DFT-PBE run on rock-salt ScN (001), 11.3 Å film (remark: doubtful: the gap is so narrow that the bands may be crossed or inverted) finished: calculated band gap = 0.0 eV [expt.: bulk ScN (rock salt, Fm-3m): band gap 1.2 eV (ARPES)]
DFT-PBEsol run on Sn2CuZr (100) [P4/nmm, #129], 4.1 Å film finished: work function = 4.3 eV
PBE+D3(BJ) run on CaZn2Sb2, (10-11) film, about 14 Å thick finished: ionization potential = 3.9 eV
DFT-PBE run on Pd3CuNi2Co2 [Pmm2, #25] finished: volume = 13 Å³ per atom
PBE+D3(BJ) run on HfTe2 [P-3m1, #164], neutral Te_Hf center, 27-atom cell, Hf-rich finished: defect formation energy = 4.5 eV
DFT-PBE run on C [Fd-3m], (110) surface, 8.8 Å film, hydrogen-capped finished: distance between the film's outermost nuclei other than H = 7.525 Å, shortest distance between two atoms other than H = 1.525 Å
DFT-PBE run on TiHfCN [R3m] finished: density of states within about 0.2 eV of the Fermi level = 0.295 states/eV per atom, mean Fermi velocity = 6.689 10⁵ m/s
DFT-PBEsol run on NbTaVC3 [P3m1, #156] finished: density of states within about 0.4 eV of the Fermi level = 0.423 states/eV per atom
DFT-r2SCAN run on Cr4O4BrCl3, sheet finished: largest spin moment on one atom = 2.448 μB, energy of mixing from CrOBr and CrOCl as such sheets = -0.768 meV/atom
MACE-MPA-0 (machine-learned potential) run on NiPtFeMn [P4mm, #99] finished: lowest optical phonon at the zone centre (negative if imaginary) = 100.4 cm⁻¹
DFT (LDA) run on MoWTaN3 [R3, #146] finished: density of states within about 0.4 eV of the Fermi level = 0.481 states/eV per atom
DFT-PBEsol run on Ti5Si3C [P63/mcm, #193], neutral C_Si center, 36-atom cell finished: mean outward shift of the defect site's first shell of neighbours = -0.059 Å, largest shift of a host atom = 0.236 Å
HSE06@PBE run on SnBaS2, (010) slab, about 12 Å thick, with Ca for the outermost Ba finished: calculated smallest direct gap = 2.473 eV
DFT-PBE run on hexagonal WC (11-20), 8.8 Å film finished: mean distance to the nearest neighbour = 2.139 Å, distance between the film's outermost nuclei = 7.099 Å, shortest distance between two atoms = 2.045 Å
DFT-r2SCAN run on MoWS3Se, isolated sheet (remark: doubtful) finished: electron affinity = 4.3 eV
DFT-PBE run on SnCuNi2 (100) [Ama2, #40], 4.2 Å film finished: work function = 4.6 eV
DFT-PBE run on ZnNiSe2 [R-3m, #166] finished: elastic Debye temperature = 274.5 K
DFT-PBEsol run on ErCu2Y [Fm-3m, #225], Au_Cu center, 1 in 16 (remark: doubtful) finished: net spin moment of the cell = 20.77 μB
PBE+D3(BJ) run on GeSSe [P3m1, #156] finished: calculated band gap = 0.0 eV
DFT-PBEsol run on ferroselite (FeSe2) finished: calculated widest gap near the Fermi level = 0.310 eV, calculated gap between filled and empty levels = 0.310 eV [expt.: band gap 0.9 eV]
EAM (force field) run on hexagonal close-packed Al (10-10), 9.8 Å film finished: surface energy = 0.9 J/m² [expt.: Al (Fm-3m): mean surface energy 0.98 J/m²]
PBE+D3(BJ) run on Sb, (10-11) film, about 11 Å thick, with Bi for the outermost Sb (remark: doubtful: a label or description may not fit the structure that was computed) finished: density of states within about 0.2 eV of the Fermi level = 0.116 states/eV per atom
PW91 run on Ti3VSi8 [C222], Ta substituting for Ti (site 2 of 2), 1 in 6 finished: density of states within about 0.4 eV of the Fermi level = 0.313 states/eV per atom
DFT-PBEsol run on pyrite CuS2 (001), 8.6 Å film finished: surface energy = 0.3 J/m²
PBE+D3(BJ) run on Zn3Mg3S5Se [P3m1, #156], neutral Zn_Mg center (site 3 of 3), 36-atom cell finished: calculated widest gap near the Fermi level = 1.829 eV, calculated gap between filled and empty levels = 1.829 eV
PBE+D3(BJ) run on In2CuAgS4 (100) [I-4, #82], 11.2 Å film finished: electron affinity = 4.0 eV
r2SCANh run on ZrHf2S6 [P-3m1, #164], As_S center (site 2 of 3), 1 in 24 finished: calculated widest gap near the Fermi level = 0.736 eV, calculated gap between filled and empty levels = 0.000 eV
DFT-r2SCAN run on face-centered cubic Ru finished: density of states within about 0.4 eV of the Fermi level = 1.005 states/eV per atom
PBE+D3(BJ) run on InGaSSe [P3m1], Br substituting for S (next to 3 In), 1 in 8 finished: lattice constant a = 3.827 Å, lattice constant c = 16.28 Å, mean distance from the doped site to its 3 nearest neighbours = 2.835 Å, change in volume per atom = 1.261 %
WC run on Ga2InP3 (110) [Cmc21, #36], 7.7 Å film finished: ionization potential = 5.5 eV
SevenNet-0 (machine-learned potential) run on Li2GaAlO4 [C2/m] finished: energy of formation = -2.4 eV per atom
PBE+D3(BJ) run on MgAl2H8 [P-3m1], sheet, 3 layers finished: height between the outermost atoms = 18.27 Å, mean spacing of the layers = 5.739 Å